Computed values

| Compound | Space group | System | Method | Remark | Result | measured |
|---|---|---|---|---|---|---|
| AsIn6P4Sb | C2 | neutral missing P atom (v_P) (site 4 of 4), 36 atoms per supercell | HSE06 | - | calculated gap between filled and empty levels 0.000 eV; largest spin moment on one atom 0.142 μB | - |
| Ga7P2Sb5 | Cm | Si replacing Ga (Si_Ga) (site 1 of 7), sublattice concentration 1/21 | r2SCAN | - | substitution energy 1.20 eV | - |
| AuCaInMg | Cmc21 | - | HSE06 | - | calculated band gap 0.00 eV | - |
| HfMo3N6Nb2 | P312 | - | WC | - | density of states within about 0.4 eV of the Fermi level 0.381 states/eV per atom | - |
| As3BiO4Se3 | Amm2 | - | r2SCAN | - | calculated band gap 0.25 eV | - |
| FrI2K | R-3m | (10-10) surface plane, 9.0 Å thick film | HSE06 | - | ionization potential 5.73 eV | - |
| Ni3Si | I4/mmm | (100) surface plane, 3.5 Å thick film | r2SCAN | - | surface energy 2.27 J/m² | - |
| S8Sn2TiW | C2/m | neutral H interstitial (H_i), 24 atoms per supercell | HSE12s | - | density of states within about 0.4 eV of the Fermi level 0.271 states/eV per atom | - |
| Li10CuAgO8 | C2/m | - | GW (G0W0 from r2SCAN) | - | calculated band gap 3.56 eV | - |
| Fe6GaV | P4/mmm | Al replacing Ga (Al_Ga), sublattice concentration 1/4 | PET-OMat-S (machine-learned potential) | - | substitution energy -0.46 eV | - |
| Ag2AuF6Ga | C2/m | (010) surface plane, 4.3 Å thick film | PBEsol | - | electron affinity 4.70 eV | - |
| Co3Pd | I4/mmm | - | vdW-DF2 | doubtful: it includes the strain energy of another functional's geometry | formation energy 0.15 eV per atom | - |
| FeSi2 | Cmce | Au substituting for Fe (site 2 of 2), 1 in 8 | TASK | - | net spin moment of the cell 3.001 μB; largest spin moment on one atom 0.947 μB | - |
| C2N5V2W5 | P3m1 | Mo replacing W (Mo_W) (site 4 of 5), 20% Mo doping | HSE06 | - | density of states within about 0.4 eV of the Fermi level 0.259 states/eV per atom | - |
| LiF | I4/mmm | under -1.6% of biaxial strain in the (001) plane | HSE06@PBE | - | calculated widest gap near the Fermi level 11.61 eV; calculated gap between filled and empty levels 11.61 eV | unstrained LiF (Fm-3m): band gap 13.6 eV (direct, at zone centre) |
| Nb2MoNi | P4/mmm | (110) surface, 9.1 Å film | LDA | doubtful | density of states within about 0.2 eV of the Fermi level 0.922 states/eV per atom | - |
| MgScHfFe | P4mm | (110) surface, 10.8 Å film | mTASK | - | work function 3.28 eV | - |
| BaSe3 | Pc | Bi substituting for Se (site 3 of 3), 1 in 24 | HSE06 | - | calculated widest gap near the Fermi level 0.846 eV; calculated gap between filled and empty levels 0.000 eV | undoped BaSe3 (P-421m): band gap 1.6 eV (powder, optical absorption edge) |
| AuCa4Pd2 | R-3m | neutral antisite Au on the Pd sublattice (Au_Pd), 28-atom host supercell, chemical potentials taken from the elemental phases | WC | doubtful: it includes the strain energy of another functional's geometry | formation energy -0.25 eV | - |
| P7Ru12Sc2 | P-6 | neutral missing Sc atom (v_Sc) (15-fold site), 42 atoms per supercell | HSE06 | - | density of states within about 0.4 eV of the Fermi level 0.380 states/eV per atom | - |
| Ge2La2Sc | - | slab cut parallel to the (100) plane, ~8 Å thick, indexed on the ordered crystal's axes, outermost La replaced by Lu | optB88-vdW | - | density of states within about 0.2 eV of the Fermi level 1.196 states/eV per atom | - |
| beta-As2Te3 | R-3m | P replacing As (P_As), sublattice concentration 1/14 | HSE06+D3(BJ) | - | calculated widest gap near the Fermi level 0.289 eV; calculated gap between filled and empty levels 0.289 eV | undoped As2Te3 (C2/m): band gap 1.0 eV (298 K) |
| AgInS3Ti | Cmcm | (010) surface plane, 15.1 Å thick film | r2SCAN | - | mean distance to the nearest neighbour 2.447 Å; distance between the film's outermost nuclei 13.12 Å; shortest distance between two atoms 2.315 Å | - |
| CCaNNi | P4/nmm | (100) surface plane, 5.1 Å thick film | r2SCAN | - | surface energy 1.55 J/m² | - |
| FeRhTa4 | - | slab cut parallel to the (101) plane, approx. thickness 8 Å, Ru instead of the outermost Fe | PBEsol | - | work function 4.55 eV | - |
| In7P4As3 | Cm | - | PBEsol | - | shear modulus (Hill average) 29.68 GPa; Young's modulus (Hill average) 76.77 GPa; Poisson's ratio (Hill average) 0.293; Vickers hardness (empirical estimate) 4.482 GPa | - |
| Ca3La4 | I4/mmm | - | HSE06 | - | calculated band gap 0.00 eV | - |
| Ga4GeSb2Te | I-42m | - | MACE-MPA-0 (machine-learned potential) | - | shear modulus (Hill average) 23.49 GPa; Young's modulus (Hill average) 60.57 GPa; elastic constant C11 67.40 GPa; elastic constant C12 38.99 GPa; elastic constant C13 37.84 GPa; elastic constant C33 66.50 GPa | - |
| Ag3GaMgZn | P21/m | - | r2SCAN | - | shortest distance between two atoms 2.701 Å | - |
| Co5Fe3 | P3m1 | (11-20) surface plane, 6.1 Å thick film | MEAM (force field) | - | surface energy 2.21 J/m² | - |
| Ge2Ti3Zr | Fmm2 | - | MACE-MPA-0 (machine-learned potential) | - | shear modulus (Hill average) 66.60 GPa; Young's modulus (Hill average) 171.6 GPa; highest zone-centre vibration of the computed cell 238.5 cm⁻¹; energy of mixing from Zr2Ge and Ti2Ge in the I4/mcm structure 35.04 meV/atom; Poisson's ratio (Hill average) 0.289; longitudinal speed of sound in a polycrystal 6.033 km/s | - |
| Au3SrZn2 | P6/mmm | - | WC | - | density of states within about 0.4 eV of the Fermi level 0.381 states/eV per atom | - |